Crystal & Space group & Case & Theory & Remark & Result & experimental value \\
\hline
MnVO3 & Cc & - & DFT (r2SCAN) & - & calculated E_g (direct) 0.30 eV & - \\
barium cobalt niobium oxide Ba2CoNbO6 & C2/m & - & r²SCAN+U & - & formation enthalpy -2.75 eV per atom & - \\
CsTmO2 & P63/mmc & - & hybrid DFT (HSE06) & 4f levels left out & calculated E_g (direct) 4.41 eV & - \\
famatinite Cu3SbS4 & I-42m & - & hybrid DFT (HSE06) & - & calculated E_g (direct) 0.42 eV & optical gap = 0.9 eV (roughly, at room temperature, by diffuse reflectance, on a polycrystal) \\
LiMnSb & P4222 & - & DFT (r2SCAN) & - & largest local moment 4.29 μ_B; saturation magnetization 0.00 T; energy by which FM order is favored over the best competing order -242 meV per magnetic atom & - \\
Ruddlesden–Popper Sr3V2O7 & - & - & r²SCAN+U & - & mass density 5.24 g/cm3 & - \\
Rb4MnF6 & I4/mmm & - & r²SCAN+U & - & magnetic moment per atom 0.00 Bohr magnetons per atom & - \\
rubidium scandium hafnium oxide RbScHfO4 & C2/m & - & hybrid DFT (HSE06) & - & mean atomic volume 15.1 Å³/atom & - \\
thallium copper thorium selenide TlCuThSe3 & Cmcm & - & DFT (r2SCAN) & - & electronic contribution to the dielectric constant from r2SCAN 7.49 & - \\
Be5Se3S2 & Cmc21 & - & DD-RSH-CAM with spin-orbit coupling & - & calculated E_g^dir − E_g (DD-RSH-CAM) 0.16 eV & - \\
intermetallic NaLa2Ir & P4/mmm & ISPIN = 1 & DFT (r2SCAN) & - & mass density 6.29 g/cm3; cohesive energy 4.37 eV per atom; DOS(E_F) 0.97 per eV per atom & - \\
Cs3NiO2(O2)2 & P1 & - & r²SCAN+U & - & calculated band-gap energy 0.72 eV & - \\
silver mercury titanium fluoride Ag2HgTiF6 & P-31m & - & r²SCAN+U & - & mass density 6.76 g/cm3 & - \\
GdSn5P4 & R-3m & - & DFT (r2SCAN) & the magnetic order is undecided & magnetic moment per atom 0.00 Bohr magnetons per atom & - \\
B2 ScZn & Pm-3m & - & DFT (r2SCAN) & - & formation enthalpy -0.41 eV per atom & formation enthalpy = -83 kJ/mol (298 K, high-temperature direct synthesis calorimetry) \\
niobium iridium boride Nb2IrB2 & Pnnm & - & DFT-PBE & - & formation enthalpy -0.71 eV per atom & - \\